DFT results

Q: What does DFT-r2SCAN give for LaRhSi2 [R-3m]?
A: The a-axis lattice constant is 4.094 Å, the c-axis lattice parameter is 16.02 Å, the theoretical density is 6.382 g/cm³ and the average nearest-neighbour interatomic distance is 2.615 Å.

Q: What does DFT-r2SCAN give for AuAg3 [I4/mmm] (-1% (001) biaxial strain)?
A: The a-axis lattice constant is 4.068 Å, the c-axis lattice parameter is 8.329 Å, the theoretical density is 12.54 g/cm³, the average nearest-neighbour interatomic distance is 2.877 Å, the shortest Ag–neighbor distance in the first coordination shell is 2.877 Å and the largest Ag–ligand distance in the first coordination shell is 2.911 Å.

Q: What does DFT-r2SCAN give for Pb2HgO2Cl2 [C2/m]?
A: The a-axis lattice constant is 11.84 Å, the unit-cell parameter b is 3.928 Å, the c-axis lattice parameter is 8.009 Å, the theoretical density is 7.651 g/cm³, the average nearest-neighbour interatomic distance is 2.420 Å and the angle between the a and c axes of the conventional cell is 123.2 °.

Measurements on Ba2CdB2O6 (C2/m) find a = 9.63 Å (on the paper's own axes).
Task: estimate the DFT-r2SCAN result for Ba2CdB2O6 [C2/m] (+2% uniaxial strain along [010]).
Answer: a-axis lattice constant 9.631 Å, unit-cell parameter b 5.482 Å, c-axis lattice parameter 6.508 Å, theoretical density 5.555 g/cm³, average nearest-neighbour interatomic distance 1.714 Å and shortest Ba–neighbor distance in the first coordination shell 2.745 Å

Task: estimate the DFT-r2SCAN result for Al3As2Sb [Imm2] (+1.5% biaxial strain in the (010) plane).
Answer: a-axis lattice constant 4.195 Å, unit-cell parameter b 12.30 Å, c-axis lattice parameter 5.927 Å, theoretical density 3.829 g/cm³, average nearest-neighbour interatomic distance 2.505 Å and shortest Sb–neighbor distance in the first coordination shell 2.653 Å

Task: estimate the DFT-r2SCAN result for AgAl5 [Pmmm].
Answer: a-axis lattice constant 2.828 Å, unit-cell parameter b 3.996 Å, c-axis lattice parameter 8.613 Å, theoretical density 4.141 g/cm³ and average nearest-neighbour interatomic distance 2.828 Å

Q: What does r2SCAN+rVV10 give for MnPSe4 [P-1]?
A: The a-axis lattice constant is 3.488 Å, the unit-cell parameter b is 6.314 Å, the c-axis lattice parameter is 6.117 Å, the theoretical density is 5.224 g/cm³, the average nearest-neighbour interatomic distance is 2.449 Å and the mean P–neighbor distance (6 nearest neighbors) is 2.480 Å.

Task: estimate the DFT-r2SCAN result for Al5P2As2Sb [R3m] (at 6 gigapascals).
Answer: a-axis lattice constant 3.931 Å, c-axis lattice parameter 48.35 Å, theoretical density 3.606 g/cm³, average nearest-neighbour interatomic distance 2.377 Å, shortest As–neighbor distance in the first coordination shell 2.403 Å and largest As–ligand distance in the first coordination shell 2.407 Å

Q: What does DFT-PBEsol give for PdAuCuIn [F222]?
A: The a-axis lattice constant is 5.689 Å, the unit-cell parameter b is 5.665 Å, the c-axis lattice parameter is 7.779 Å, the theoretical density is 12.76 g/cm³, the average nearest-neighbour interatomic distance is 2.795 Å and the mean Pd–neighbor distance (12 nearest neighbors) is 2.809 Å.

Q: What does DFT-r2SCAN give for RuNi2Cu [P-6m2] (uniaxial strain ∥ [1-100]: -1.5%)?
A: The a-axis lattice constant is 2.552 Å, the c-axis lattice parameter is 8.128 Å, the theoretical density is 10.10 g/cm³, the average nearest-neighbour interatomic distance is 2.508 Å, the shortest Ru–neighbor distance in the first coordination shell is 2.522 Å and the largest Ru–ligand distance in the first coordination shell is 2.595 Å.

Q: What does r2SCAN+D3(BJ) give for Ti2ZrS3Se3 [P3m1] (at 2 gigapascals)?
A: The a-axis lattice constant is 3.530 Å, the c-axis lattice parameter is 17.17 Å, the theoretical density is 4.659 g/cm³, the average nearest-neighbour interatomic distance is 2.513 Å and the average of the 6 shortest interatomic distances from the Ti site is 2.490 Å.

Q: What does DFT-PBEsol give for Cs2RbRhF6 [R-3]?
A: The a-axis lattice constant is 6.525 Å, the c-axis lattice parameter is 15.82 Å, the theoretical density is 4.854 g/cm³, the average nearest-neighbour interatomic distance is 2.277 Å, the shortest Rb–neighbor distance in the first coordination shell is 2.626 Å and the largest Rb–ligand distance in the first coordination shell is 2.626 Å.

Measurements on AgC4N3 (Ima2) find a = 8.064, b = 9.777, c = 6.279 Å (single crystal, 100 K, single-crystal X-ray diffraction, on the paper's own axes).
Task: estimate the HSE06+D3 result for AgC4N3 [Ima2].
Answer: a-axis lattice constant 7.895 Å, unit-cell parameter b 10.26 Å, c-axis lattice parameter 6.354 Å, theoretical density 2.554 g/cm³ and average nearest-neighbour interatomic distance 1.310 Å

Task: estimate the DFT-r2SCAN result for SrCa5P3At3 [Cm] (at 3 gigapascals).
Answer: a-axis lattice constant 7.416 Å, unit-cell parameter b 12.85 Å, c-axis lattice parameter 7.831 Å, theoretical density 4.743 g/cm³, average nearest-neighbour interatomic distance 2.947 Å and shortest P–neighbor distance in the first coordination shell 2.797 Å

Task: estimate the DFT-HSE06 result for BeHg2Zn2Se5 [I-4m2].
Answer: a-axis lattice constant 4.040 Å, c-axis lattice parameter 29.53 Å, theoretical density 6.447 g/cm³, average nearest-neighbour interatomic distance 2.456 Å, shortest Zn–neighbor distance in the first coordination shell 2.462 Å and largest Zn–ligand distance in the first coordination shell 2.472 Å

Task: estimate the r2SCAN+D3(BJ) result for ZrSnPt3Se10 [P3m1] (at 1.5 GPa).
Answer: a-axis lattice constant 3.743 Å, c-axis lattice parameter 27.10 Å, theoretical density 8.004 g/cm³, average nearest-neighbour interatomic distance 2.578 Å, shortest Sn–neighbor distance in the first coordination shell 2.681 Å and largest Sn–ligand distance in the first coordination shell 2.690 Å

As measured, unstrained HgSe (tiemannite, F-43m) has a density of 8.24 g/cm³ (calculated from X-ray cell).
Q: What does r2SCAN+D3(BJ) give for HgSe [Pnma] (-1.5% (100) biaxial strain)?
A: The a-axis lattice constant is 8.549 Å, the unit-cell parameter b is 4.100 Å, the c-axis lattice parameter is 6.225 Å, the theoretical density is 8.511 g/cm³, the average nearest-neighbour interatomic distance is 2.557 Å and the shortest Se–neighbor distance in the first coordination shell is 2.557 Å.

As measured, MgSiO3 (phase not stated) at ambient pressure has a density of 3.19 g/cm³ (monoclinic).
Q: What does DFT-HSE06 give for high-pressure clinoenstatite (MgSiO3) [C2/c] (at 2 gigapascals)?
A: The a-axis lattice constant is 9.357 Å, the unit-cell parameter b is 8.787 Å, the c-axis lattice parameter is 4.977 Å, the theoretical density is 3.338 g/cm³, the average nearest-neighbour interatomic distance is 1.693 Å and the shortest Mg–neighbor distance in the first coordination shell is 1.991 Å.

Q: What does DFT-HSE06 give for MgCd4Te5 [I-4m2] (-2% (001) biaxial strain)?
A: The a-axis lattice constant is 4.537 Å, the c-axis lattice parameter is 33.51 Å, the theoretical density is 5.353 g/cm³, the average nearest-neighbour interatomic distance is 2.816 Å, the shortest Te–neighbor distance in the first coordination shell is 2.789 Å and the largest Te–ligand distance in the first coordination shell is 2.831 Å.

Task: estimate the HSE06+D3 result for H2HgF4 [C2/m] (at 6 gigapascals).
Answer: a-axis lattice constant 9.365 Å and theoretical density 6.542 g/cm³

In experiments on unstrained Li2H6PtO6 (P-3), a = 5.341 Å.
Task: estimate the HSE06+D3 result for Li2H6PtO6 [P-3] (-0.75% (0001) biaxial strain).
Answer: a-axis lattice constant 5.271 Å, c-axis lattice parameter 4.482 Å, theoretical density 4.788 g/cm³, average nearest-neighbour interatomic distance 1.180 Å, shortest H–neighbor distance in the first coordination shell 0.972 Å and largest H–ligand distance in the first coordination shell 0.972 Å

Task: estimate the DFT-r2SCAN result for Sc2TiNbGe2 [P-4m2].
Answer: a-axis lattice constant 3.910 Å, c-axis lattice parameter 7.349 Å, theoretical density 5.556 g/cm³ and average nearest-neighbour interatomic distance 2.783 Å

Q: What does r2SCAN+rVV10 give for TlGaSSe [C2/m]?
A: The a-axis lattice constant is 10.73 Å, the unit-cell parameter b is 3.901 Å, the c-axis lattice parameter is 9.970 Å, the theoretical density is 6.500 g/cm³, the average nearest-neighbour interatomic distance is 2.527 Å and the angle between the a and c axes of the conventional cell is 109.4 °.

Task: estimate the DFT-r2SCAN result for YGe3 [Cmcm] (uniaxial strain ∥ [010]: -2%).
Answer: a-axis lattice constant 4.043 Å, unit-cell parameter b 20.68 Å, c-axis lattice parameter 3.914 Å, theoretical density 6.228 g/cm³, average nearest-neighbour interatomic distance 2.598 Å and shortest Y–neighbor distance in the first coordination shell 2.960 Å

Task: estimate the DFT-r2SCAN result for SrSn4Se5 [Immm] (-3% uniaxial strain along [010]).
Answer: a-axis lattice constant 4.316 Å, unit-cell parameter b 5.895 Å, c-axis lattice parameter 21.61 Å, theoretical density 5.784 g/cm³, average nearest-neighbour interatomic distance 2.948 Å and shortest Sr–neighbor distance in the first coordination shell 2.947 Å

In experiments on SrBi2O4 (C2/m), a = 19.301, b = 4.356, c = 6.105 Å (X-ray powder diffraction, on the paper's own axes) and the density is 7.392 g/cm³ (from XRD lattice parameters).
Task: estimate the r2SCAN+D3(BJ) result for SrBi2O4 [C2/m].
Answer: a-axis lattice constant 19.27 Å, unit-cell parameter b 4.328 Å, c-axis lattice parameter 6.037 Å, theoretical density 7.530 g/cm³, average nearest-neighbour interatomic distance 2.126 Å and angle between the a and c axes of the conventional cell 93.92 °

Task: estimate the DFT-r2SCAN result for Ru3NiAl4 [Pmmm].
Answer: a-axis lattice constant 3.012 Å, unit-cell parameter b 4.135 Å, c-axis lattice parameter 8.297 Å, theoretical density 7.550 g/cm³ and average nearest-neighbour interatomic distance 2.533 Å

Task: estimate the DFT-r2SCAN result for MoCo3 [Pm-3m].
Answer: a-axis lattice constant 3.562 Å, theoretical density 10.02 g/cm³, average nearest-neighbour interatomic distance 2.519 Å and mean Mo–neighbor distance (12 nearest neighbors) 2.519 Å

Q: What does DFT-HSE06 give for CdZn3Se4 [R3m] (-1.2% biaxial strain in the (11-20) plane)?
A: The a-axis lattice constant is 4.074 Å, the c-axis lattice parameter is 39.97 Å, the theoretical density is 5.356 g/cm³, the average nearest-neighbour interatomic distance is 2.470 Å, the shortest Cd–neighbor distance in the first coordination shell is 2.590 Å and the largest Cd–ligand distance in the first coordination shell is 2.626 Å.

Measurements on BaNb2O6 (phase not stated) find a density of 5.44 g/cm³.
Q: What does DFT-HSE06 give for BaNb2O6 [Pbam]?
A: The a-axis lattice constant is 6.102 Å, the unit-cell parameter b is 10.51 Å, the c-axis lattice parameter is 3.877 Å, the theoretical density is 5.598 g/cm³, the average nearest-neighbour interatomic distance is 1.981 Å and the mean Ba–neighbor distance (10 nearest neighbors) is 2.850 Å.

Experimentally, P3N5 (Imm2) has a = 2.613, b = 12.872, c = 4.4 Å (diffraction, on the paper's own axes) and a density of 3.65 g/cm³ (γ).
Task: estimate the DFT-r2SCAN result for gamma-P3N5.
Answer: a-axis lattice constant 2.611 Å, unit-cell parameter b 12.90 Å, c-axis lattice parameter 4.420 Å, theoretical density 3.635 g/cm³, average nearest-neighbour interatomic distance 1.658 Å and shortest N–neighbor distance in the first coordination shell 1.569 Å

Q: What does DFT-r2SCAN give for Nb2AuC [R-3m]?
A: The a-axis lattice constant is 3.165 Å, the c-axis lattice parameter is 20.79 Å, the theoretical density is 10.90 g/cm³, the average nearest-neighbour interatomic distance is 2.363 Å, the shortest Nb–neighbor distance in the first coordination shell is 2.175 Å and the largest Nb–ligand distance in the first coordination shell is 2.175 Å.